{"compound": "Ba1 Mo2 P2", "space_group": "#139", "method": "r²SCAN", "formation energy per atom [eV per atom]": -0.78}
{"compound": "Mn1 O4 S1", "space_group": "#121", "system": "start: r²SCAN", "method": "spin-polarised G₀W₀@r2SCAN (with PBE+U's spin-orbit coupling added)", "QP gap E_g (G0W0/r2SCAN, with spin-orbit interaction) [eV]": 7.43, "conduction band edge spin splitting (r2SCAN+G0W0 with SOC) [eV]": 0.00, "r2SCAN+G0W0+SOC separation between the conduction band edge and the lowest unoccupied d state [eV]": 0.27}
{"compound": "Bi4 O5 Se1", "space_group": "#13", "method": "r2SCAN+rVV10", "mean atomic volume [Å³ per atom]": 17.6}
{"compound": "Sr3MgNb2O9", "space_group": "P-3m1", "method": "r2SCAN, from the elastic constants", "compressional wave speed in the polycrystal [km s⁻¹]": 7.14, "shear-wave speed in the polycrystal [km s⁻¹]": 4.12, "elastic Debye temperature [K]": 581}
{"compound": "Fe4 Mo3 O13", "space_group": "#1", "method": "r2SCAN+U", "net magnetic moment μ [μB/atom]": 0.00}
{"compound": "Cl1 P1 S2 Sr4", "space_group": "#139", "method": "r²SCAN", "net magnetic moment μ [μB/atom]": 0.00}
{"compound": "N1 V1", "space_group": "#194", "method": "r²SCAN", "maximum local magnetic moment [μ_B]": 0.90, "net magnetization [T]": 0.00, "magnitude of the spin polarization at the Fermi level [%]": 0.0, "energy change from FM to the most stable non-FM ordering [meV per magnetic atom]": -44}
{"compound": "Cu2 Li1 O4 V1", "space_group": "#7", "method": "r²SCAN", "mean atomic volume [Å³ per atom]": 11.1}
{"compound": "clinocervantite (SbO2)", "experiment": "bulk modulus = 105 GPa (powder, 296 K, synchrotron XRD in a diamond anvil cell)", "method": "r²SCAN", "bulk modulus [GPa]": 103}
{"compound": "O2 Os1", "space_group": "#12", "experiment": "O2 Os1 (P42/mnm): density = 11.37 g/cm³ (single crystal)", "method": "GGA-PBEsol", "density [g/cm^3]": 11.92, "electronic DOS g(E_F) [per eV per atom]": 0.57}
{"compound": "Cu2 Ge2 Mn4 Y1", "space_group": "#139", "method": "r2SCAN+rVV10", "density [g/cm^3]": 6.80, "cohesive energy [eV per atom]": 4.17, "electronic DOS g(E_F) [per eV per atom]": 0.46}
{"compound": "O6 Pb3 W1", "space_group": "#146", "method": "r2SCAN+rVV10", "mean atomic volume [Å³ per atom]": 15.3}
{"compound": "EuSi(PO4)2", "space_group": "P-3", "method": "HSE06", "formation energy per atom [eV per atom]": -2.67}
{"compound": "LiCl·6H2O", "space_group": "I-4", "method": "r2SCAN+D3", "formation energy per atom [eV per atom]": -1.14}
{"compound": "Au2 Pd5 Tl1", "space_group": "#123", "method": "r²SCAN", "mean atomic volume [Å³ per atom]": 16.4}
{"compound": "FeVO2(OH)2", "space_group": "Fdd2", "method": "r2SCAN+U", "formation energy per atom [eV per atom]": -1.73}